Computed values

With HSE12s, we obtain for FeAlO4 (space group I41md, #109) a largest single-site spin moment (m_max) of 3.030 μB. With r2SCAN+rVV10, we obtain for Cs2FeF5 (space group P4/mmm) a largest single-site spin moment (m_max) of 4.117 μB. Calculations on KRbU2O6 (space group Fm-3m, #225) with HLE16 yield a largest single-site spin moment (m_max) of 1.401 μB and an optical transition energy (median) of 4.279 eV. Calculations on Mg2MnCdSeTe3 (space group Pm, #6) (on the lattice of Mg2CdHgSeTe3) with r2SCANh yield a largest single-site spin moment (m_max) of 4.498 μB. Calculations on Rb2MoOCl5 (space group I4mm, #107) (on the lattice of K2MoOCl5) with LAK yield a largest single-site spin moment (m_max) of 0.901 μB. With DFT-r2SCAN, we obtain for SrCa5Ir2O12 (space group P1, #1) a largest single-site spin moment (m_max) of 1.670 μB. With vdW-DF-C09, we obtain for La2CoCrO6 (space group R-3, #148) a largest single-site spin moment (m_max) of 2.365 μB. Calculations on Sr3NiAs2O9 (space group P-3m1, #164) (on the lattice of Sr3NiSb2O9) with HSE03 yield a largest single-site spin moment (m_max) of 1.774 μB. With DFT-HSE06, we obtain for CsKMoOF5 (space group Imm2, #44) (-1% biaxial strain in the (010) plane) a largest single-site spin moment (m_max) of 0.909 μB, an E_strained − E_unstrained of 0.518 meV atom⁻¹ and an average of the two in-plane principal stresses (tension taken as positive) of -0.154 GPa. Calculations on Cm3CdO4 (space group R-3m, #166) with LDA (VWN) yield a largest single-site spin moment (m_max) of 6.508 μB. Calculations on MnTcF6 (space group Fm-3m) (spins alternating (111) planes) with DFT-r2SCAN yield a largest single-site spin moment (m_max) of 4.543 μB. Experiment gives Ba2MnWO6 (Fm-3m) an ordered moment of 4.5 μB (for Mn, give or take 0.1, at 2 K, by neutron diffraction, on a powder). Calculations on barium manganese tungstate (space group I4/mmm, #139) with DFT-r2SCAN (remark: not the ground state) yield a largest single-site spin moment (m_max) of 4.467 μB. With DD-r2SCANH, we obtain for CsKMnCl4Br2 (space group I-4m2) a largest single-site spin moment (m_max) of 3.565 μB. With DFT-r2SCAN, we obtain for Mg2Mn2S3Te (space group Cm) (spins parallel) a largest single-site spin moment (m_max) of 4.469 μB. With mBJ, we obtain for potassium hexafluoroiridate(V) (space group R-3m, #166) a largest single-site spin moment (m_max) of 1.518 μB and an optical transition energy (median) of 8.182 eV. With PBEsol+SOC, we obtain for Na3Mn2BiO6 (space group C2/m, #12) a largest single-site spin moment (m_max) of 3.483 μB and a max. abs. orbital moment on a single atom of 0.000 μB. Calculations on Ti4IrCo (space group P4/mmm, #123) (+2.4% shear strain between [100] and [001]) with DFT-r2SCAN (remark: doubtful) yield a largest single-site spin moment (m_max) of 1.105 μB. With rSCAN, we obtain for MgVO3 (space group Cmcm, #63) (-1% biaxial strain in the (010) plane) a largest single-site spin moment (m_max) of 1.018 μB and an optical transition energy (median) of 7.289 eV. Calculations on TlFeH6 (space group R-3, #148) with MS0 (remark: not the ground state) yield a largest single-site spin moment (m_max) of 1.063 μB. With PBEsol+U, we obtain for Na2MnF4 (space group Fmmm, #69) a largest single-site spin moment (m_max) of 4.410 μB. Calculations on vanadium monotelluride (space group Cmcm, #63) (+1% biaxial strain in the (001) plane) with PBEsol+U yield a largest single-site spin moment (m_max) of 2.452 μB. With r2SCAN+SOC, we obtain for Li2BaCrO4 (space group I-42m, #121) (spins up-up-down-down) a largest single-site spin moment (m_max) of 1.815 μB, a max. abs. orbital moment on a single atom of 0.028 μB and a magnetic energy difference ΔE vs. the FM-start calculation of -0.294 meV per Cr atom. With DFT-HSE06, we obtain for MnCr2SiSe6 (space group R3, #146) a largest single-site spin moment (m_max) of 4.532 μB. With DFT-r2SCAN, we obtain for IrPt12Ga3 (space group P4/mmm) (remark: doubtful: a missing or small moment may come from starting with too little spin, or none) a largest single-site spin moment (m_max) of 0.000 μB.